{"formula": "hauerite (manganese disulfide)", "sg": "Pa3̄", "xc": "r²SCAN+D3", "remark": "D3 may have made this false", "a-axis length [Å]": 6.010, "experiment": "a = 6.108 Å (C2 (pyrite type), diffraction)"}
{"formula": "ZnYCsSe₃", "sg": "Cmcm", "xc": "r²SCAN+rVV10", "cell volume per atom [Å³ per atom]": 29.6, "experiment": "volume = 29.82 Å³/atom (153 K, diffraction)"}
{"formula": "In₅CoCe", "sg": "P4/mmm", "xc": "BLYP", "E_f [eV per atom]": -0.21}
{"formula": "BaFe12O19", "sg": "P63/mmc", "xc": "PBE0", "cell volume per atom [Å³ per atom]": 10.9, "experiment": "volume = 10.75 Å³/atom (diffraction)"}
{"formula": "Ni2NbAl", "sg": "Fm-3m", "xc": "rVV10", "magnetization M [μB/atom]": 0.00}
{"formula": "Mg₃SrSiN₄", "sg": "I4₁/a", "xc": "MS2", "calculated bandgap [eV]": 2.81, "experiment": "band gap = 3.9 eV (approximate)"}
{"formula": "PbBiO2Cl", "sg": "Cmcm", "case": "on the r2SCAN structure", "xc": "r²SCAN0", "calculated E_g (direct) [eV]": 4.09, "experiment": "optical gap = 2.45 eV (at an unstated temperature, by diffuse reflectance, on a powder)"}
{"formula": "reedmergnerite (NaSi₃BO₈)", "xc": "revPBE", "calculated E_g (direct) [eV]": 5.20}
{"formula": "tetragonal spinel lithium zinc niobate", "sg": "P4₃22", "xc": "r²SCAN+D4", "E_f [eV per atom]": -2.50}
{"formula": "zinc telluride", "case": "r2SCAN+rVV10 optimized structure", "xc": "DFT (PBEsol)", "remark": "on the structure from r²SCAN+rVV10", "ion-clamped dielectric constant": 9.10, "experiment": "electronic permittivity = 7.28 (300 K)"}
{"formula": "Sr(NO3)2", "sg": "Pa-3", "xc": "r²SCAN+D4", "E_f [eV per atom]": -1.21, "experiment": "formation enthalpy = -978 kJ/mol (298 K)"}
{"formula": "Ba₅B₃O₉F", "sg": "Pnma", "xc": "LAK", "a-axis length [Å]": 7.664, "unit-cell edge length b [Å]": 15.021, "lattice constant c [Å]": 10.375, "experiment": "a = 7.608, b = 14.83, c = 10.287 Å (293 K, diffraction, on the paper's own axes)"}
{"formula": "CdTm₂S₄ thiospinel", "xc": "MS2", "a-axis length [Å]": 11.085, "experiment": "a = 11.085 Å (spinel)"}
{"formula": "Heusler MnRu₂Ge", "xc": "r²SCAN+D4", "remark": "in its own antiferromagnetic order", "magnetization M [μB/atom]": 0.00}
{"formula": "Cs5P5Se12", "sg": "P-4", "xc": "HSEsol", "cell volume per atom [Å³ per atom]": 33.2, "experiment": "volume = 33.46 Å³/atom (292 K, diffraction)"}
{"formula": "lithium triniobate", "sg": "P2₁/c", "xc": "PBE0", "cell volume per atom [Å³ per atom]": 11.4, "experiment": "volume = 11.39 Å³/atom (diffraction)"}